Calculated properties

ZrSiC2 in P63mc by PBEsol -> orientationally averaged effective hole mass (harmonic average) 0.204 m₀, Hill shear modulus 42.79 GPa, isotropic Young's modulus in the Voigt–Reuss–Hill (VRH) scheme 118.2 GPa, single-crystal elastic constant C11 272.9 GPa, single-crystal elastic constant C12 97.71 GPa
SrGa2Se4 in #66, +2.4% isotropic strain within the (010) plane by r2SCAN -> orientationally averaged effective hole mass (harmonic average) 0.719 m₀, E_strain 7.739 meV per atom, mean in-plane normal stress in the tension-positive convention 1.884 GPa
Ba2ZrSnO6 in #12, cell parameters taken from Pb2ZrSnO6 by PBEsol (remark: doubtful) -> orientationally averaged effective hole mass (harmonic average) 1.148 m₀
GeBiSbTe4 in #166, [1-100] axis strained uniaxially by +1% by rVV10 -> orientationally averaged effective hole mass (harmonic average) 0.082 m₀, E_strain 0.735 meV per atom, uniaxial stress (+ tensile, − compressive) 0.613 GPa
Sr2MoWO8 in #82 by PBE -> orientationally averaged effective hole mass (harmonic average) 2.704 m₀
AlFe3O6 in #146 by PBEsol (remark: doubtful) -> orientationally averaged effective hole mass (harmonic average) 1.474 m₀
Zn2SeTe in #156 by revPBE -> orientationally averaged effective hole mass (harmonic average) 0.221 m₀
SnSiO4 in #65, -1% isotropic strain within the (001) plane by SCAN -> orientationally averaged effective hole mass (harmonic average) 1.379 m₀
Ga2TeSe in #156, -2.4% isotropic strain within the (0001) plane by PBE+D3(BJ) -> orientationally averaged effective hole mass (harmonic average) 0.288 m₀, E_strain 10.11 meV per atom, mean in-plane normal stress in the tension-positive convention -2.507 GPa
β-P4S5 by r2SCAN+D3(BJ) (remark: doubtful) -> orientationally averaged effective hole mass (harmonic average) 1.554 m₀
high quartz (SiO2) by TPSS (remark: doubtful) -> orientationally averaged effective hole mass (harmonic average) 2.683 m₀
Li4SiGeO6 in #8, [001] axis strained uniaxially by +1.2% by vdW-DF2 -> orientationally averaged effective hole mass (harmonic average) 3.008 m₀, E_strain 0.541 meV per atom, uniaxial stress (+ tensile, − compressive) 1.316 GPa
W2Se3S, sheet, +4.8% biaxial strain in its plane by PBEsol -> orientationally averaged effective hole mass (harmonic average) 1.376 m₀
4H-BaMnO3, +3% isotropic strain within the (11-20) plane by PBEsol (remark: not the ground state) -> orientationally averaged effective hole mass (harmonic average) 1.806 m₀, maximum spin magnetic moment on a single atom 2.426 μB, E_strain 18.77 meV per atom, mean in-plane normal stress in the tension-positive convention 7.738 GPa; vs experiment: BaMnO3 (P63cm): ordered moment 1.31 μB (for Mn, at 1.7 K, by neutron diffraction, on a powder)
monoclinic AlNbO4 in C2/m, +1% uniaxial strain along [001], other dimensions held by PBE (remark: doubtful) -> orientationally averaged effective hole mass (harmonic average) 2.946 m₀
rocksalt MgS by AM05 -> orientationally averaged effective hole mass (harmonic average) 0.485 m₀